Calculated properties

compound	symmetry	system	theory	volume [Å³ per atom]	measured
trigonal Sc2Ge2O5	P-3m1	-	r2SCAN+rVV10	13	-
SnPbSi	C2/m	-	GGA-PBEsol	27	-
fluorite-type PtSn2	-	-	GGA-PBEsol	22	volume 22.19 Å³/atom (diffraction)
trigonal AuCu2	P-3m1	-	EAM (force field)	14	-
trigonal RuCoNiAl6	P3m1	-	GGA-PBEsol	15	-
trigonal Mg2ZnO3	P-3m1	uniaxial strain ∥ [0001]: -1.2%	r²SCAN	9	-
orthorhombic Hg3SeTe2	C222	-	Stillinger-Weber (force field)	30	-
tetragonal ordered LiTa0.5Nb0.5O3	P4/mmm	-	r²SCAN	12	-
orthorhombic LaYHf2O7	Imma	biaxially strained by -1% in the (100) plane	GGA-PBEsol	13	-
monoclinic Fe9CoPtPd	Pm	-	PET-OMat-S (machine-learned potential)	13	-
monoclinic ordered Ge0.25Si0.75O2	P2/m	-	PET-OMAD-S (machine-learned potential)	8	-
wurtzite silicon carbide	-	uniaxial strain ∥ [11-20]: -1.5%	EDIP (force field)	10	unstrained SiC (P63mc): volume 10.34 Å³/atom (diffraction)
cubic Au4NF	P-43m	at p = 2.5 GPa	PW91	19	-
orthorhombic ordered Ge0.5SiSn0.5C	Imm2	biaxially strained by +0.75% in the (010) plane	r²SCAN	15	-
hcp nickel	P63/mmc	-	SevenNet-l3i5 (machine-learned potential)	11	Ni (Fm-3m): volume 10.94 Å³/atom (293 K, diffraction)
Ni3Cu3Ge2	R3m	at 3 GPa	PET-OMat-S (machine-learned potential)	12	-
rhombohedral Pt3NiSi4	R3	-	GGA-PBE	14	-
GeSiCSn	Cm	+1.5% uniaxial strain along [001]	PET-MAD-S 1.6 (machine-learned potential)	18	-
monoclinic PbGeO2	Cm	at p = 2 GPa	rev-vdW-DF2	16	-
Hf2Nb2VC5	R3m	at 4.5 GPa	PET-MAD-S 1.6 (machine-learned potential)	11	-
hexagonal Nb3TiN4	P-6m2	biaxially strained by -2% in the (0001) plane	PET-MAD-S 1.6 (machine-learned potential)	10	-
tetragonal GdAuAl3	I4mm	-	GGA-PBEsol	19	-
A15 trivanadium silicide	Pm-3n	at p = 12 GPa	PET-OMat-S (machine-learned potential)	12	V3Si (Pm-3n) at ambient pressure: volume 13.24 Å³/atom (diffraction)
tetragonal ordered BaZr0.5Ti0.5O3	P4/mmm	uniaxial strain ∥ [110]: -1.6%	rigid-ion Morse (force field)	14	-
tetragonal ZrMoMnOs	I-4m2	-	GGA-PBE	16	-
trigonal ordered GaSe0.25S0.75	P3m1	biaxially strained by +0.5% in the (0001) plane	PBE+D3(BJ)	22	-
orthorhombic K2CuAs	Cmcm	at p = 3 GPa	optB88-vdW	25	-
monoclinic Pb3P2O8	C2	-	GGA-PBE	15	Pb3P2O8 (C2/c): volume 13.94 Å³/atom (298 K, diffraction)
trigonal ordered ZrS0.5Se1.5	P3m1	-	PBE+D3(BJ)	24	-
HfZrTi2Si8	Amm2	-1% biaxial strain in the (001) plane	GGA-PBEsol	15	-
orthorhombic silicon dioxide	Fddd	-	non-SCC DFTB (tight binding)	13	SiO2 (P3121): volume 12.56 Å³/atom (diffraction)
monoclinic LiMg2Sn	Cm	-	LDA	21	-